DFT results

SnSi5C2 (Pmm2)
functional: DFT (PBEsol)
near-Fermi-level density of states (DOS, window half-width ≈ 0.2 eV): 0.283 states/eV per atom

ScMnPd2 (P4/mmm)
functional: MS1
volume per atom: 15.9 Å^3/atom

Cu5Ir (P4/mmm)
functional: MACE-MPA-0 (machine-learned potential)
incompressibility: 152 GPa

Fe4Ga3Ge (P4/mmm)
functional: DFT (PBEsol)
remark: without LO-TO splitting
maximum zone-center phonon frequency (no LO-TO splitting): 262 cm^-1

Ru3RhCo6 (P3m1)
functional: DFT (PBEsol)
remark: doubtful
near-Fermi-level density of states (DOS, window half-width ≈ 0.2 eV): 1.006 states/eV per atom
spin polarization near the Fermi level: -14.21 %
maximum site-projected spin moment: 1.680 μB

PbSbF5 (Cc)
functional: rev-vdW-DF2
volume per atom: 15.8 Å^3/atom

CsCl-type caesium bromide (Pm-3m), (110) biaxial strain, ε = -1.6%
functional: HSE06 hybrid DFT
remark: doubtful
hole conductivity effective mass (directional harmonic mean): 1.268 m0

ScMn3Ag12 (P4/mmm)
functional: DFT (PBEsol)
remark: not the ground state
volume per atom: 16.7 Å^3/atom

SmCo3B2 (P6/mmm), -1.2% uniaxial deformation along [0001]
functional: PET-OMat-S (machine-learned potential)
energy difference ΔE with respect to the unstrained lattice: 0.625 meV per atom
σ (uniaxial, tension positive): -1.549 GPa

Nb2AlC MAX phase (P63/mmc), +2.4% uniaxial strain along [11-20]
functional: PET-MAD-S 1.6 (machine-learned potential)
energy difference ΔE with respect to the unstrained lattice: 6.261 meV per atom
σ (uniaxial, tension positive): 5.662 GPa

Sc2Y2GaAs5 (R-3m)
functional: DFT-LDA
remark: doubtful: it includes the strain energy of another functional's geometry
formation energy from the elements: -1.15 eV/atom

Zn4Te2SSe (Cm)
functional: r2SCAN meta-GGA
formation energy from the elements: -0.69 eV/atom

ZrV2C2 (R-3m)
functional: r2SCAN meta-GGA
D_calc: 6.094 g cm⁻³
⟨dNN⟩: 2.092 angstrom
a-axis lattice constant: 3.066 angstrom
unit-cell parameter c: 21.81 angstrom
mean bond length between the Zr site and its 6 nearest neighbours: 2.328 angstrom

Cs3RhF6 (R-3)
functional: PET-MAD-S 1.6 (machine-learned potential)
elastic stiffness coefficient c44: 15.61 GPa
Poisson's ratio (Voigt–Reuss–Hill average): 0.380
longitudinal wave velocity of the polycrystalline aggregate: 3.132 km s⁻¹
S-wave velocity of the polycrystalline material: 1.376 km s⁻¹
Debye temperature from elastic wave velocities: 167.0 K

CoNi (Pmma), at 10 GPa
functional: HSE12
near-Fermi-level density of states (DOS, window half-width ≈ 0.2 eV): 0.372 states/eV per atom
spin polarization near the Fermi level: -50.33 %
maximum site-projected spin moment: 2.165 μB
measured: CoNi (alloy, Fm-3m) at ambient pressure: ordered moment 1.8 μB (for Co, neutron diffuse scattering)

Ta2MoO8 (Cmm2), (100) biaxial strain, ε = +1.6%
functional: r2SCAN meta-GGA
hole conductivity effective mass (directional harmonic mean): 2.494 m0
energy difference ΔE with respect to the unstrained lattice: 7.640 meV per atom
mean in-plane normal stress in the tension-positive convention: 5.535 GPa

CaCu4Sb12 (Im-3)
functional: DFT (PBEsol)
near-Fermi-level density of states (DOS, window half-width ≈ 0.4 eV): 0.413 states/eV per atom

lanthanum dititanate (C2/m)
functional: DFT (PBEsol)
remark: doubtful
hole conductivity effective mass (directional harmonic mean): 1.543 m0

moly disilicide (Cmcm)
functional: DFT (PBEsol)
near-Fermi-level density of states (DOS, window half-width ≈ 0.2 eV): 0.390 states/eV per atom

In8N3As4P (P3m1)
functional: r2SCAN meta-GGA
volume per atom: 22.9 Å^3/atom

TiRuSi (Pnma)
functional: mBEEF
remark: doubtful: the average over energy may be far from the value at the Fermi level itself, and can even change the other way
near-Fermi-level density of states (DOS, window half-width ≈ 0.4 eV): 0.436 states/eV per atom

zinc-blende indium(III) antimonide (F-43m), (110) biaxial strain, ε = +1.6%
functional: PET-MAD-S 1.6 (machine-learned potential)
energy difference ΔE with respect to the unstrained lattice: 4.865 meV per atom
mean in-plane normal stress in the tension-positive convention: 1.350 GPa

In5AlAs2P4 (P1)
functional: HSE06 hybrid DFT
calculated E_gap: 1.51 eV

cesium monouranate (I4/mmm)
functional: DFT (PBEsol)
static dielectric constant ε0: 12.4